Computed values

Q: What does DFT (LDA) give for Sn3SeTe2 (P-3m1)?
A: The volume is 29 Å³ per atom.

Q: What does DFT-PBEsol give for scandium sesquioxide (Sc2O3) (R-3c) (remark: without LO-TO splitting)?
A: The highest zone-center phonon frequency is 638 cm⁻¹.
Measurements on Sc2O3 (Ia-3) find a highest zone-centre phonon of 669 cm⁻¹ (powder, Raman).